With r2SCAN, we obtain for MgCd2SnS4 in P3m1 an atomic volume of 26.6 Å3/atom.

Calculations on PdZn in R-3m, rhombohedral with vdW-DF-cx yield an atomic volume of 14.1 Å3/atom. When PdZn (P4/mmm) is measured, the volume is 14.06 Å³/atom (diffraction).

With r2SCAN, we obtain for famatinite Cu3SbS4 in I-42m an atomic volume of 19.4 Å3/atom. Experimentally, it has a volume of 19.55 Å³/atom (diffraction).

Calculations on GeSi in Cm, monoclinic (+1.5% uniaxial strain along [100]) with PET-OMat-S (machine-learned potential) yield an atomic volume of 23.9 Å3/atom.

With LDA, we obtain for PtPdNi2Si4 in Pm an atomic volume of 13.1 Å3/atom.

With rigid-ion Morse (force field), we obtain for O4SnZn2 in Pbam, orthorhombic an atomic volume of 11.4 Å3/atom.

With PET-MAD-S 1.6 (machine-learned potential), we obtain for wurtzite AlN in P63mc an atomic volume of 10.4 Å3/atom. Experimentally, AlN (P63mc) has a volume of 10.43 Å³/atom (diffraction).

Calculations on AlLaO3 in I4/mcm, tetragonal (-1.5% uniaxial strain along [001]) with PET-MAD-S 1.6 (machine-learned potential) yield an atomic volume of 10.7 Å3/atom. Measurements on unstrained AlLaO3 (Pm-3m) find a volume of 11.11 Å³/atom (diffraction).

Calculations on cubic InN with PBE yield an atomic volume of 16.1 Å3/atom. Experimentally, InN (P63mc) has a volume of 15.39 Å³/atom (diffraction).

With PBEsol, we obtain for Al2Ge3N8Zn3 in Pm, monoclinic (-0.8% uniaxial strain along [100]) an atomic volume of 11.4 Å3/atom.

With MACE-MPA-0 (machine-learned potential), we obtain for N5Ti4Zr in R-3m, rhombohedral an atomic volume of 10.1 Å3/atom.

Calculations on Br8SbV in P2, monoclinic (-1.5% biaxial strain in the (010) plane) with SevenNet-l3i5+D3(BJ) (machine-learned potential) yield an atomic volume of 30.2 Å3/atom.